{"compound": "barium monosilicide (BaSi)", "space_group": "No. 63", "experiment": "volume 30.97 Å³/atom (diffraction)", "method": "r²SCAN+rVV10", "mean atomic volume [Å³ per atom]": 31.1}
{"compound": "NdTc6Si2", "space_group": "No. 139", "method": "r2SCAN", "mean atomic volume [Å³ per atom]": 16.1}
{"compound": "Si3P5", "space_group": "No. 221", "method": "PBEsol", "mean atomic volume [Å³ per atom]": 14.8}
{"compound": "MgGaSn", "space_group": "No. 216", "method": "PBEsol", "mean atomic volume [Å³ per atom]": 25.2}
{"compound": "KPo2", "space_group": "No. 227", "method": "r2SCAN", "mean atomic volume [Å³ per atom]": 39.1}
{"compound": "NiPdInSb", "space_group": "No. 156", "method": "r2SCAN", "mean atomic volume [Å³ per atom]": 18.6}
{"compound": "InTeI", "space_group": "Cmc21", "experiment": "InTeI (P21/c): volume 38.96 Å³/atom (diffraction)", "method": "HSE06+D3", "mean atomic volume [Å³ per atom]": 36.1}
{"compound": "Be4B2C", "space_group": "No. 164", "method": "r2SCAN", "mean atomic volume [Å³ per atom]": 6.9}
{"compound": "Sr4Pt4GeP3", "space_group": "No. 4", "method": "r2SCAN", "mean atomic volume [Å³ per atom]": 22.4}
{"compound": "3R-AgScO2", "method": "HSE06+D3", "mean atomic volume [Å³ per atom]": 13.4}
{"compound": "nitryl chloride (NO2Cl)", "space_group": "No. 59", "method": "optB86b-vdW", "mean atomic volume [Å³ per atom]": 18.6}
{"compound": "cadmium bromide (CdBr2)", "space_group": "No. 186", "method": "r²SCAN+rVV10", "mean atomic volume [Å³ per atom]": 28.7}